Simulation summary

## w-BN (P63mc), (10-10) surface, 13.3 Å film
GGA-PBE results
ionization potential (IP): 6.5 eV

## InSbS2Te, sheet
PBE+D3 results
remark: doubtful
ionization potential (IP): 6.1 eV

## AsB (P6$_3$/mmc, #194), 2D sheet, 1 layer
r²SCAN results
ionization potential (IP): 5.1 eV

## antifluorite K$_2$S(111) surface, 4.2 Å film
r²SCAN results
ionization potential (IP): 3.2 eV

## CdAs (Pbca), (010) surface, 3.9 Å film
GGA-PBEsol results
ionization potential (IP): 4.6 eV

## SnS2 (I-42d), (110) surface, 5.7 Å film
GGA-PBE results
ionization potential (IP): 5.8 eV
experimental value: SnS2 (P-3m1): ionisation energy = 6.44 eV (single crystal, 300 K, slight surface contamination, possible band bending, XPS)

## Ge$_2$O$_6$Ti(001) surface (C2, #5), 17.3 Å film
RPBE results
ionization potential (IP): 8.2 eV

## CdMg$_2$O$_4$Zn(11$\bar{2}$0) surface (P3m1, #156), 8.2 Å film
PBE+D3(BJ) results
ionization potential (IP): 5.5 eV

## AlInN$_2$(110) surface (I$\bar{4}$2d, #122), 5.0 Å film
HSE06@PBE results
ionization potential (IP): 5.9 eV

## AlAs$_4$In$_4$P(11$\bar{2}$0) surface (R3m, #160), 6.4 Å film
GGA-PBE results
ionization potential (IP): 5.1 eV

## As$_3$Ga$_5$P$_2$(010) surface (Cm, #8), 7.9 Å film
PBEsol+D3 results
ionization potential (IP): 5.1 eV

## OPb, 2D sheet
HSE06@PBE results
ionization potential (IP): 5.7 eV

## AlSb (F-43m), (110) surface, 11.0 Å film
GGA-PBEsol results
ionization potential (IP): 4.9 eV
experimental value: ionisation energy = 5.15 eV (single crystal, (110) face, photoelectric threshold)

## alpha-SnSe (Pnma), sheet, 1 layer
RPBE+SOC results
ionization potential (IP): 4.2 eV
experimental value: SnSe (orthorhombic (GeS-type, Pnma)): ionisation energy = 4.92 eV ((100) face, XPS secondary cut-off)

## AgBr$_3$Li$_2$(010) surface (C2/m, #12), 6.0 Å film
PBE+D3 results
ionization potential (IP): 6.1 eV

## InN$_3$ScY(010) surface (Imm2, #44), 9.4 Å film
r2SCAN+rVV10 results
ionization potential (IP): 4.0 eV

## AsLi$_3$(110) surface (Fm$\bar{3}$m, #225), 19.5 Å film
GGA-PBE results
ionization potential (IP): 3.9 eV

## AsGa$_3$Sb$_2$(110) surface (Cmc2$_1$, #36), 12.4 Å film
r2SCANh+D4 results
ionization potential (IP): 5.2 eV

## GaInSSe (R3m, #160), 2D sheet, 2 layers
PBE+D3(BJ) results
ionization potential (IP): 5.8 eV

## MgSe$_2$Zn(11$\bar{2}$0) surface (R3m, #160), 8.1 Å film
DFT-LDA results
ionization potential (IP): 6.1 eV

## In2Ga4SeS5 (Cm), sheet, 2 layers
PBEsol+D3(BJ) results
remark: doubtful
ionization potential (IP): 5.8 eV

## monoclinic ZrO2 (P21/c), (001) surface, 7.8 Å film
GGA-PBEsol results
ionization potential (IP): 7.2 eV

## MgPbSeTe(11$\bar{2}$0) surface (R3m, #160), 8.5 Å film
HSE06@PBE results
ionization potential (IP): 5.4 eV

## CuPt-ordered AsIn$_2$Sb(11$\bar{2}$0) surface, 6.7 Å film
GGA-PBEsol results
ionization potential (IP): 4.8 eV

## ScBiSb2Se2Te4, sheet
GGA-PBE results
ionization potential (IP): 5.3 eV

## galena (PbS), (001) surface, 14.6 Å film
r²SCAN results
ionization potential (IP): 4.2 eV
experimental value: PbS (Fm-3m): ionisation energy = 5 eV (photoemission threshold)

## O$_3$SnZn(001) surface (C2/m, #12), 22.9 Å film
r²SCAN results
ionization potential (IP): 8.0 eV

## orthorhombic F$_2$Pb(010) surface, 7.7 Å film
PBE0@PBE results
ionization potential (IP): 8.0 eV

## Br$_3$Sb (R$\bar{3}$, #148), 2D sheet, 4 layers
PBE0@PBE results
ionization potential (IP): 7.5 eV

## CdHgTe$_2$(11$\bar{2}$0) surface (P3m1, #156), 9.4 Å film
PW91 results
ionization potential (IP): 5.3 eV

## Al$_3$Ga$_2$Sb$_5$(100) surface (Imm2, #44), 8.7 Å film
HSE results
ionization potential (IP): 5.2 eV

## MoS$_5$SeW$_2$ (Cm, #8), 2D sheet, 1 layer
r2SCAN+D3(BJ) results
remark: doubtful
ionization potential (IP): 6.0 eV